Calculated properties

HfTiNb2C4 (P2/m) / DFT-r2SCAN / shear modulus G 208 GPa / elastic modulus (E) 500 GPa
Zn5S3F4 (P-4m2) / r2SCAN+rVV10 / K0 85 GPa
orthorhombic Cs2Pd3Te4 (Fmmm) / r2SCAN+rVV10 / total magnetic moment per atom 0.00 μ_B/atom
orthorhombic Al2TeO6 (Pnma) / DFT-r2SCAN / ΔHf -2.34 eV per atom
orthorhombic MoRe2As7 (Fmm2) / r2SCAN+rVV10 / volume 16.9 Å³/atom
tetragonal KHfON (P4/nmm), neutral V_Hf / DFT-r2SCAN / total magnetic moment change ΔM upon vacancy formation 2 Bohr magnetons
tetragonal ZrZn3Al4 (P4/mmm), (113) slab / DFT-r2SCAN / electron work function 4.15 eV
beta-In2Se3 (R-3m) / r2SCAN+rVV10 / K0 37 GPa; vs observed: In2Se3 (beta' (monoclinic, layered), C2/m): bulk modulus 41.7 GPa (powder, synchrotron XRD in diamond anvil cell)
tetragonal YCuI4 (P4/nbm), (211) slab / r2SCAN+D4 / surface energy 0.16 J/m²
rhombohedral Ga2SiS2 (R3m) / r2SCAN+D4 / crystallographic density Dx 3.59 g/cm3 / formation energy ΔEcp relative to the most competing phases 19 meV per atom
triclinic Ca2Y2HfSi3O13 (P-1) / r2SCAN+rVV10 / K0 113 GPa
hexagonal Ni3Ga2Ge (P-6m2), ion: C, by: interstitial, directions: 1 / a learned potential (on structures that it relaxed and DFT didn't) / lowest barrier to long-range interstitial C migration from a machine-learned interatomic potential 0.59 eV
rhombohedral GaCrO3 (R-3) / DFT-HSE06 / total magnetic moment per atom 0.00 μ_B/atom
orthorhombic Ba2SrLa2Cu2Ti3O15 (Pma2) / r2SCAN+U / ΔHf -2.99 eV per atom
hexagonal TbGa3 (P63/mmc), (20-21) slab / DFT-r2SCAN / surface energy 1.07 J/m²
La4Os (I41/amd), (112) surface / DFT (LDA) / surface energy 0.83 J/m²
trigonal GdScTeO6 (P321) / DFT-r2SCAN / K0 139 GPa
AgAlSnSe4 (I-4), Be on Al's site / the study of a defect (r2SCAN, along one configuration coordinate) / Huang-Rhys factor of the defect 28.0 / room-temperature linewidth of the acceptor emission band 0.42 eV
monoclinic NaLiRh5Au5In20 (Cm), (100) slab / RPBE / O adsorption energy (RPBE) 0.24 eV / adsorption energy of CO calculated with the RPBE functional -1.34 eV / ΔE(*O) − ΔE(*CO) (GGA-RPBE) 1.58 eV
monoclinic Ga2Si2O7 (P21/c) / DFT-r2SCAN / ΔHf -2.56 eV per atom
o-MgB12C2, (010) slab / DFT-r2SCAN (remark: may be polar) / surface energy 2.69 J/m²
hexagonal YZr3N4 (P63mc) / DFT-r2SCAN / total magnetic moment per atom 0.00 μ_B/atom
tetragonal B2SO6 (I-42m), (110) slab / r2SCAN+rVV10 / surface energy 0.22 J/m²
orthorhombic SnS2 (Ibam) / r2SCAN+rVV10 / total magnetic moment per atom 0.00 μ_B/atom
LiF (P63/mmc) / DFT-r2SCAN / shear modulus G 53 GPa / elastic modulus (E) 130 GPa; vs observed: LiF (Fm-3m): Young's modulus 112 GPa; LiF (cubic, Fm-3m): shear modulus 48 GPa (293 K, polycrystal average from single-crystal data)
CaYMnNbO6 (Pc) / DFT-r2SCAN / volume 12.2 Å³/atom
trigonal NaSnN (P3m1) / r2SCAN+rVV10 / total magnetic moment per atom 0.00 μ_B/atom
rhombohedral Hg2Pt3S8 (R-3m) / DFT-r2SCAN / total magnetic moment per atom 0.00 μ_B/atom
cubic Zr5Tc4 (I-43m) / DFT-r2SCAN / surface energy weighted by Wulff facet area fractions 2.27 J/m² / equilibrium crystal shape (ECS) flatness 1 / particle elongation (Gibbs–Wulff construction) 1 / sphericity (Wulff construction) 0.98 / formation energy of a 5 nm nanoparticle -0.049 eV per atom
CeHfO2N (Pna21) / DFT-HSE06 / calculated Eg 3.34 eV
trigonal Ge4Te5 (P-3m1) / r2SCAN+D4 / crystallographic density Dx 6.26 g/cm3 / formation energy ΔEcp relative to the most competing phases 33 meV per atom / DOS(EF) 0.58 per eV per atom
La3MnW5ReO24 (P1) / DFT-r2SCAN / ΔHf -2.61 eV per atom